Simulation summary

crystal	space group	system	method	remark	result	experiment
Fe3NiB4	Cm	-	MACE-MPA-0 (machine-learned potential)	without LO-TO splitting	maximum zone-center phonon frequency (no LO-TO splitting) 685 cm-1	-
rhombohedral V$_2$O$_3$	R$\bar{3}$m	at 8 gigapascals	GGA-PBE	-	N(E) within ~0.2 eV of E$_F$ 0.332 states/eV per atom	-
SnSi2Ge3	I-4m2	+1.5% biaxial strain in the (001) plane	GGA-PBE	without LO-TO splitting	maximum zone-center phonon frequency (no LO-TO splitting) 368 cm-1	-
MgAl2ZrO6	Imm2	-	PW91	doubtful	effective mass of electrons 2.21 m_0	-
Ti2Si3C3Sn2	R3m	-	GGA-PBE	-	N(E) within ~0.2 eV of E$_F$ 0.468 states/eV per atom	-
ZnO	-	uniaxial strain ∥ [11$\bar{2}$0]: +2%	GGA-PBE	-	strain-induced change in total energy 1.731 meV/atom; σ (uniaxial, tension positive) 2.312 GPa	-
ZrHfN2	P4/mmm	-	GGA-PBE	-	heat of formation -1.72 eV per atom	-
HgZnTe2	R3m	+1.2% biaxial strain in the (11-20) plane	GGA-PBE	-	strain perpendicular to the (11$\bar{2}$0) plane -0.931 %	-
cubic AlIn$_3$P$_4$	P$\bar{4}$3m	uniaxial strain ∥ [110]: +2%	r²SCAN	-	static relative permittivity 11.9	-
rhombohedral SrTi$_2$ZrO$_6$	R32	-	r²SCAN	-	calculated electronic band gap 0.00 eV	-
Li2InPb	Fm-3m	-	GGA-PBEsol	-	V/N 20.1 Å³ per atom	-
hexagonal TiMn$_2$	P6$_3$/mmc	uniaxial strain ∥ [1$\bar{1}$00]: -3%	rSCAN	-	N(E) within ~0.4 eV of E$_F$ 1.158 states/eV per atom	-
AuCuSn2	Imm2	-1.5% uniaxial strain along [010]	GGA-PBEsol	-	N(E) within ~0.2 eV of E$_F$ 0.307 states/eV per atom; strain-induced change in total energy 2.182 meV/atom; σ (uniaxial, tension positive) -2.210 GPa	-
rhombohedral InGa$_2$Al$_2$P$_5$	R3m	(11$\bar{2}$0) plane strained biaxially by +3%	PET-MAD-S 1.6 (machine-learned potential)	-	V/N 22.4 Å³ per atom	-
Cu2CdSnO4	P-3m1	at 15 GPa	GGA-PBEsol	-	N(E$_F$) 0.385 states/eV per atom; spin polarisation near the Fermi level -29.44 %; maximum atom-resolved spin moment 0.142 μB	-
rhombohedral Cd$_2$Cu$_3$S$_3$Se$_2$	R3m	-	MACE-MPA-0 (machine-learned potential)	-	lowest optical phonon frequency at Γ (imaginary shown as negative) 28.14 cm-1	-
orthorhombic IrCuAl	Fmmm	-	MACE-MPA-0 (machine-learned potential)	-	V/N 14.0 Å³ per atom	-
orthorhombic RuCo$_2$NiSi$_8$	Pmmm	(001) plane strained biaxially by -0.75%	PET-OMat-S (machine-learned potential)	-	strain-induced change in total energy 0.919 meV/atom; mean in-plane normal stress in the tension-positive convention -1.476 GPa	-
Ni2NF	P-4m2	-	revTPSS	doubtful	N(E) within ~0.2 eV of E$_F$ 0.352 states/eV per atom	-
tetragonal SnGe$_2$Te$_3$	P4/mmm	-	GGA-PBEsol	-	heat of formation -0.13 eV per atom	-
MAX-phase Mo$_2$GaC	-	(0001) plane strained biaxially by -2.4%	r²SCAN	-	a-axis lattice constant 2.987 Å; c lattice constant 13.44 Å; D$_{calc}$ 8.748 g/cm³; avg. NN distance r$_{NN}$ 2.271 Å; shortest Mo–neighbor distance in the first coordination shell 2.111 Å; distance from Mo to its farthest first-shell neighbor 2.111 Å	unstrained Mo2GaC (MAX phase, P63/mmc): a = 3.01, c = 13.18 Å; unstrained Mo2GaC (P63/mmc): density 8.79 g/cm³ (theoretical density from lattice parameters)
Mg2LaNbO6	Fm-3m	-	SevenNet-l3i5 (machine-learned potential)	-	V/N 15.9 Å³ per atom	-
tetragonal PtAl$_3$	P4/mmm	-	GGA-PBE	-	V/N 15.7 Å³ per atom	-
tetragonal TiNbN$_2$	P4/mmm	uniaxial strain ∥ [001]: -0.8%	SCAN	doubtful: the k-mesh, or the interpolation on it, may be too coarse	N(E) within ~0.2 eV of E$_F$ 0.455 states/eV per atom; mean carrier speed at the Fermi energy 7.834 10⁵ m/s	-
Ba2Ni5Ge4	C2/m	+0.8% biaxial strain in the (010) plane	rev-vdW-DF2	-	calculated electronic band gap 0.00 eV	-
orthorhombic Mn$_5$CuF$_{12}$	Cmmm	-	PBE+U	-	heat of formation -2.77 eV per atom	-
trigonal GaAlNAs	P3m1	(0001) plane strained biaxially by +1.6%	GGA-PBEsol	-	a-axis lattice constant 3.577 Å; c lattice constant 5.931 Å; D$_{calc}$ 4.691 g/cm³; avg. NN distance r$_{NN}$ 2.093 Å; shortest Ga–neighbor distance in the first coordination shell 1.968 Å; distance from Ga to its farthest first-shell neighbor 1.968 Å	-
rhombohedral Sc$_2$InGaSe$_6$	R3	-	SevenNet-0 (machine-learned potential)	-	bulk modulus 61 GPa	-
α-Si3N4	P31c	+0.5% biaxial strain in the (0001) plane	PBE+D3(BJ)	-	harmonic mean of the directional hole effective masses 1.412 m_0	-
Rh	-	-	optB88-vdW	-	second-order elastic constant C$_{44}$ 181.8 GPa	C44 184.1 GPa (single crystal, 300 K)
rhombohedral GaBP$_2$	R3m	-	GGA-PBE	doubtful	ε$_∞$ (isotropic average) 10.52; zero-frequency electronic refractive index (directional average) 3.243	-
tetragonal Cu$_2$CdHfO$_4$	I4mm	-	r²SCAN	-	D$_{calc}$ 8.150 g/cm³; avg. NN distance r$_{NN}$ 2.065 Å; a-axis lattice constant 5.661 Å; c lattice constant 6.130 Å; average distance from the Hf site to its 4 nearest neighbors 2.061 Å	-